First-principles data

Formula	Space group	Case	experiment	Functional	Remark	Result
rhombohedral Sb	R-3m	substitutional Cu, 1 in 32	-	DFT (PBEsol)	-	unit-cell edge length a 4.262 angstrom; unit-cell parameter c 11.06 angstrom; average distance from the dopant site to its 6 nearest neighbors 2.826 angstrom; change in average atomic volume -2.602 %
hexagonal TiZnO₃	-	Si-on-O substitution, 1 in 24	-	HSE06 hybrid DFT	doubtful: the cells may differ in a second way, such as a distortion that only some of them made, so their differences needn't come from the stated change	unit-cell edge length a 5.232 angstrom; unit-cell parameter c 14.92 angstrom; average distance from the dopant site to its 4 nearest neighbors 2.262 angstrom; change in average atomic volume 9.582 %
Sn3PO4F3	R3	-	a = 11.854, c = 4.627 Å (single crystal, 295 K, single-crystal X-ray diffraction)	r2SCAN meta-GGA	-	unit-cell edge length a 11.96 angstrom; unit-cell parameter c 4.641 angstrom
FeSi₂	P4/mmm	Pt-on-Si substitution, 12.5% Pt	-	r2SCAN meta-GGA	-	unit-cell edge length a 2.691 angstrom; unit-cell parameter c 5.219 angstrom; average distance from the dopant site to its 5 nearest neighbors 2.485 angstrom; change in average atomic volume 3.023 %
HfTlS₂Cl	P2₁/m	-	-	HSE06 hybrid DFT	-	unit-cell edge length a 8.501 angstrom; unit cell dimension b 3.709 angstrom; unit-cell parameter c 8.923 angstrom; density 5.889 g/cm³; average nearest-neighbor distance 2.628 angstrom; lattice angle β of the conventional cell 104.7 degrees
minium (Pb₃O₄)	-	-	a = 8.788, c = 6.551 Å	r2SCAN meta-GGA	-	unit-cell edge length a 8.903 angstrom; unit-cell parameter c 6.629 angstrom
WN₂	Fd-3m	Nb-on-W substitution, 1 in 8	-	r2SCAN meta-GGA	-	unit-cell edge length a 8.550 angstrom; average distance from the dopant site to its 4 nearest neighbors 1.918 angstrom; change in average atomic volume 1.641 %
Pt₂EuSi₂	C2/m	Sb-on-Si substitution, 1 in 12	-	DFT (PBEsol)	-	unit-cell edge length a 5.629 angstrom; unit cell dimension b 10.00 angstrom; unit-cell parameter c 4.230 angstrom; average distance from the dopant site to its 5 nearest neighbors 2.673 angstrom; change in average atomic volume 2.550 %
Al₂NiNb	P4/mmm	-	-	r2SCAN meta-GGA	-	unit-cell edge length a 2.858 angstrom; unit-cell parameter c 6.926 angstrom
Ru3Pt	P63/mmc	Mn substituting for Ru, 5.56% Mn	-	DFT (PBEsol)	-	unit-cell edge length a 5.414 angstrom; unit-cell parameter c 4.303 angstrom; average distance from the dopant site to its 12 nearest neighbors 2.672 angstrom; change in average atomic volume -0.458 %
ramsdellite TiO2	Pnma	Na substituting for Ti, 1 in 8	-	HSE06 hybrid DFT	-	unit-cell edge length a 9.952 angstrom; unit cell dimension b 2.987 angstrom; unit-cell parameter c 4.932 angstrom; average distance from the dopant site to its 6 nearest neighbors 2.274 angstrom; change in average atomic volume 7.579 %
Sc₂S₃	Fddd	La-on-Sc substitution (site 2 of 2), 1 in 16	-	r2SCAN meta-GGA	-	unit-cell edge length a 7.544 angstrom; unit cell dimension b 10.55 angstrom; unit-cell parameter c 22.18 angstrom; average distance from the dopant site to its 6 nearest neighbors 2.789 angstrom; change in average atomic volume 3.348 %
perovskite NiKF₃	-	-	a = 4.013 Å (perovskite, cubic or pseudocubic cell)	r2SCAN meta-GGA	-	unit-cell edge length a 3.994 angstrom
2H-InAs	-	Lu-on-In substitution, 1 in 18	-	r2SCAN meta-GGA	-	unit-cell edge length a 4.322 angstrom; unit-cell parameter c 7.091 angstrom; average distance from the dopant site to its 4 nearest neighbors 2.711 angstrom; change in average atomic volume 0.684 %
Al₄Sc₅La	P4/mmm	-	-	r2SCAN meta-GGA	-	unit-cell edge length a 3.366 angstrom; unit-cell parameter c 18.97 angstrom; density 3.646 g/cm³; average nearest-neighbor distance 2.966 angstrom; shortest interatomic distance 2.918 angstrom
AlMn₃Sc₂	R-3m	-	-	r2SCAN meta-GGA	-	unit-cell edge length a 4.868 angstrom; unit-cell parameter c 12.73 angstrom
PtLa₆Se₃S₂	P-1	-	-	r2SCAN meta-GGA	-	unit-cell edge length a 4.205 angstrom; unit cell dimension b 8.598 angstrom; unit-cell parameter c 9.662 angstrom
Mn₅Si	P-62m	-	-	DFT (PBEsol)	-	unit-cell edge length a 4.235 angstrom; unit-cell parameter c 4.050 angstrom; density 7.992 g/cm³; average nearest-neighbor distance 2.403 angstrom; shortest interatomic distance 2.362 angstrom
Ag₂Rb₂GeS₄	C2/c	As-on-S substitution (site 2 of 2), 1 in 16	-	HSE06 hybrid DFT	-	unit-cell edge length a 7.740 angstrom; unit cell dimension b 22.62 angstrom; unit-cell parameter c 6.417 angstrom; average distance from the dopant site to its 2 nearest neighbors 2.469 angstrom; change in average atomic volume 1.183 %
zircon VLuO₄	-	Zn-on-vanadium substitution, 1 in 6	-	r2SCAN meta-GGA	-	unit-cell edge length a 7.018 angstrom; unit-cell parameter c 6.287 angstrom; average distance from the dopant site to its 4 nearest neighbors 1.848 angstrom; change in average atomic volume 1.213 %
Cu3N	Pm-3m	Mg substituting for Cu, 1 in 24	-	r2SCAN meta-GGA	-	unit-cell edge length a 3.795 angstrom; average distance from the dopant site to its 2 nearest neighbors 1.982 angstrom; change in average atomic volume 0.479 %
ordered Ge₀.₉₃₇₅Si₀.₀₆₂₅	Fmm2	Ga-on-Ge substitution (site 4 of 5), 1 in 30	-	r2SCAN meta-GGA	-	unit-cell edge length a 7.994 angstrom; unit cell dimension b 7.981 angstrom; unit-cell parameter c 22.70 angstrom; average distance from the dopant site to its 4 nearest neighbors 2.438 angstrom; change in average atomic volume 0.004 %
Sc9Hf6As2N10	Cm	close pair	-	r2SCAN meta-GGA	-	unit-cell edge length a 10.92 angstrom; unit cell dimension b 10.04 angstrom; unit-cell parameter c 8.045 angstrom; closest separation of the As atom pair 3.112 angstrom
Al₂Ga₄P₃As₃	Pm	Pb-on-Al substitution (next to 2 As and 2 P), 1 in 4	-	r2SCAN meta-GGA	-	unit-cell edge length a 6.859 angstrom; unit cell dimension b 3.992 angstrom; unit-cell parameter c 9.772 angstrom; average distance from the dopant site to its 4 nearest neighbors 2.692 angstrom; change in average atomic volume 3.535 %